Simulation summary

| Crystal | Symmetry | Case | Functional | Result | measured |
|---|---|---|---|---|---|
| GeSi<sub>3</sub>Sn<sub>2</sub> | P3m1 | substitutional phosphorus on the tin site (P<sub>Sn</sub>) (site 1 of 4), on 1 of 12 sublattice sites | HSE06 | electronic density of states near the Fermi level (within about 0.4 eV) 0.161 states/eV per atom | - |
| FeGe2 | I4/mcm | - | r2SCAN+rVV10 | electronic density of states near the Fermi level (within about 0.4 eV) 0.403 states/eV per atom; spin polarisation near the Fermi level -5.56 %; largest on-site spin moment 1.844 μB | ordered moment = 1.2 μB (for Fe) |
| Pd<sub>2</sub>SbSr | Pmmn | - | r2SCAN+SOC | electronic density of states near the Fermi level (within about 0.4 eV) 0.416 states/eV per atom | - |
| CCoMgNi<sub>2</sub> | P4/mmm | neutral cobalt vacancy defect (Vac<sub>Co</sub>), supercell of 30 atoms | HSE06 | electronic density of states near the Fermi level (within about 0.4 eV) 0.276 states/eV per atom | - |
| Ta2Mo3C2N3 | P3m1 | Cr substituting for Mo (site 1 of 3), 1 in 12 | r2SCAN | electronic density of states near the Fermi level (within about 0.4 eV) 0.231 states/eV per atom | - |
| CGaTi<sub>6</sub> | R-3 | substitutional nitrogen on the carbon site (N<sub>C</sub>), on 1 of 4 sublattice sites | r2SCAN | electronic density of states near the Fermi level (within about 0.4 eV) 0.906 states/eV per atom | - |
| Ca2MgGa3Al4 | P-4m2 | neutral Al-on-Ca antisite, 30-atom cell | r2SCAN | electronic density of states near the Fermi level (within about 0.4 eV) 0.277 states/eV per atom | - |
| N<sub>5</sub>Nb<sub>3</sub>V | Cm | - | r2SCAN | electronic density of states near the Fermi level (within about 0.4 eV) 0.334 states/eV per atom; mixing enthalpy with respect to I4/m Nb<sub>4</sub>N<sub>5</sub> and I4/m V<sub>4</sub>N<sub>5</sub> 16.75 meV per atom | - |
| B2 ruthenium aluminide | - | - | LDA (VWN) | electronic density of states near the Fermi level (within about 0.4 eV) 0.762 states/eV per atom | - |
| Ti6Ni3AgAl2 | I4mm | - | HSEsol | electronic density of states near the Fermi level (within about 0.4 eV) 0.773 states/eV per atom | - |
| TaNbW14 | Cmmm | neutral W vacancy (site 3 of 6), 32-atom cell | r2SCAN+SOC | electronic density of states near the Fermi level (within about 0.4 eV) 0.440 states/eV per atom | - |
| Au<sub>2</sub>InNi<sub>2</sub> | C2/c | substitutional silver on the gold site (Ag<sub>Au</sub>) (next to 2 Au, 2 In and 6 Ni), on 1 of 12 sublattice sites | PBEsol | electronic density of states near the Fermi level (within about 0.4 eV) 0.665 states/eV per atom | - |